crystal; space group; system; method; remark; result; experimental value
indium antimonide-I; -; -; DFT-r2SCAN; doubtful: the gap is so narrow that the bands may be crossed or inverted; calculated band gap 0.0 eV; band gap 0.17 eV (sphalerite, 300 K, direct)
RhAl3; P63/mmc; -; PET-OMat-S (machine-learned potential); without LO-TO splitting; highest zone-center phonon 370 cm⁻¹; -
GaN; R3m; +1.6% biaxial strain in the (0001) plane; r2SCAN+D4; without LO-TO splitting; highest zone-center phonon 719 cm⁻¹; unstrained GaN (F-43m): highest zone-centre phonon 552 cm⁻¹
rhombohedral tetraindium triselenide; R-3m; -; DFT-r2SCAN; -; volume 26 Å³ per atom; -
trigonal Ag2Rh3Sb; P-3m1; -; r2SCAN+D3(BJ)-ATM+SOC; -; density of states within about 0.2 eV of the Fermi level 0.788 states/eV per atom; -
Ir2Rh; Immm; on the lattice of Ir2Ni; DFT (LDA); -; "density of states within about 0.2 eV of the Fermi level 0.833 states/eV per atom; mean Fermi velocity 6.177 10⁵ m/s"; -
monoclinic ZnHg3Te4; Pm; -2.4% uniaxial strain along [100]; PET-MAD-S 1.6+D3(BJ) (machine-learned potential); -; lowest optical phonon at the zone centre (negative if imaginary) 16.80 cm⁻¹; -
rhombohedral SnLiAs; R-3m; -; MACE-MPA-0 (machine-learned potential); doubtful: it includes the strain energy of another functional's geometry; formation energy -0.4 eV per atom; -
monoclinic Y10PN; P2/m; +3% biaxial strain in the (001) plane; DFT-r2SCAN; -; calculated band gap 0.0 eV; -
trigonal SnGaSe3; P-31m; -; PBEsol+D3(BJ); -; volume 24 Å³ per atom; -
rhombohedral Ag2MgBa; R-3m; -; PET-OMat-S (machine-learned potential); -; "shear modulus (Hill average) 14.20 GPa; Young's modulus (Hill average) 37.26 GPa; elastic constant C11 62.44 GPa; elastic constant C12 29.92 GPa; elastic constant C13 19.12 GPa; elastic constant C33 44.56 GPa"; -
tetragonal BiCu2LaO2S2; P4mm; -; DFT (LDA); -; formation energy -1.6 eV per atom; -
tetragonal InAu2Ca; P4/mmm; -; GAM; -; lowest optical phonon at the zone centre (negative if imaginary) 45.82 cm⁻¹; -
orthorhombic V3B4; Immm; -; PET-OMAD-S (machine-learned potential); -; volume 8 Å³ per atom; volume 8.62 Å³/atom (295 K, diffraction)
hexagonal OsHfP; P-62m; -; DFT-HSE06; -; density of states within about 0.2 eV of the Fermi level 0.445 states/eV per atom; -
orthorhombic Cd4MgS2Se3; Imm2; -; LAK; doubtful: it includes the strain energy of another functional's geometry; formation energy -1.0 eV per atom; -